Computed values

1. tetragonal Sr$_{2}$YbAsCl$_{3}$ in P4/mmm: r²SCAN+rVV10 volume 29.8 Å³ per atom
2. monoclinic zirconium titanate in P2/c: r2SCAN volume 10.6 Å³ per atom
3. orthorhombic UAmS$_{3}$ in Pnma: r2SCAN volume 23.0 Å³ per atom
4. orthorhombic Sr$_{3}$WN$_{4}$ in Pbca: r2SCAN volume 18.6 Å³ per atom
5. orthorhombic InSn$_{2}$Se$_{3}$ in Immm: r²SCAN+rVV10 volume 26.2 Å³ per atom
6. TbCuSO$_7$H$_3$ in Pnma, No. 62: r2SCAN volume 10.6 Å³ per atom [observed: volume 10.64 Å³/atom (223 K, diffraction)]
7. monoclinic C$_{14}$H$_{18}$Cl$_{2}$N$_{2}$Pt in P2$_{1}$/c: r²SCAN+rVV10 volume 9.8 Å³ per atom
8. monoclinic CuMg(SeO$_{4}$)$_{2}$ in P2$_{1}$/c: r2SCAN volume 12.6 Å³ per atom
9. Fe3V2W(PO4)6 in R3: r²SCAN+U volume 12.3 Å³ per atom
10. orthorhombic RhInGa in Pnma: r2SCAN volume 16.9 Å³ per atom
11. orthorhombic Cs$_{4}$Br$_{3}$Cl in Cmmm: r²SCAN+rVV10 volume 45.7 Å³ per atom
12. Rb2GdErS4 in P-3m1: r²SCAN+rVV10 volume 26.9 Å³ per atom
13. Sr4Y2Cu4Fe2O15 in Fmmm: r²SCAN+U volume 12.2 Å³ per atom
14. orthorhombic ScPd$_{2}$Si in Pnma: r2SCAN volume 16.0 Å³ per atom
15. trigonal K$_{2}$Bi$_{2}$Al$_{2}$O$_{7}$ in P$\bar{3}$m1: r2SCAN volume 17.7 Å³ per atom
16. monoclinic HfMoO$_{4}$ in C2/m: r²SCAN+U volume 12.1 Å³ per atom
17. K6NaF8 in P-31m: r2SCAN volume 18.1 Å³ per atom
18. monoclinic C$_{6}$H$_{6}$CdCl$_{2}$N$_{4}$ in P2$_{1}$/c: r²SCAN+rVV10 volume 11.8 Å³ per atom [observed: volume 12.27 Å³/atom (296 K, diffraction)]
19. triclinic C$_{3}$H$_{6}$N$_{8}$Na$_{2}$O$_{4}$ in P$\bar{1}$: r²SCAN+rVV10 volume 10.3 Å³ per atom [observed: volume 10.77 Å³/atom (153 K, diffraction)]
20. LiCa4Ag3 in Pmm2: r2SCAN volume 27.7 Å³ per atom
21. tetragonal YNiGe$_{3}$ in I4mm: r2SCAN volume 17.8 Å³ per atom
22. Mn3V(PO4)4 in Pm: r²SCAN+U volume 11.6 Å³ per atom
23. Sr2Pd3Sb2 in C2/m: r2SCAN volume 24.1 Å³ per atom
24. trigonal Ba$_{3}$SrCu$_{4}$ in P3m1: r²SCAN+rVV10 volume 33.7 Å³ per atom
25. tetragonal CrPt$_{9}$Ga$_{2}$ in P4/mmm: r2SCAN volume 14.9 Å³ per atom
26. CaMg6MnO8 in P4/mmm: r²SCAN+U volume 10.2 Å³ per atom
27. cubic Ag$_{3}$Pb$_{4}$F$_{12}$ in Im$\bar{3}$: r2SCAN volume 19.3 Å³ per atom
28. defect pyrochlore CsFe$_{2}$F$_{6}$ in Pnma: r²SCAN+U volume 15.6 Å³ per atom [observed: volume 15.69 Å³/atom (298 K, diffraction)]
29. monoclinic TlRhF$_{6}$ in C2/m: r²SCAN+rVV10 volume 13.3 Å³ per atom
30. trigonal Ti$_{6}$Pb$_{2}$O in P$\bar{3}$m1: r2SCAN volume 16.6 Å³ per atom
31. monoclinic Pd$_{5}$P$_{2}$ in C2/c: r2SCAN volume 14.9 Å³ per atom
32. Cs3PbCd2F9 in P-3m1: r2SCAN volume 19.3 Å³ per atom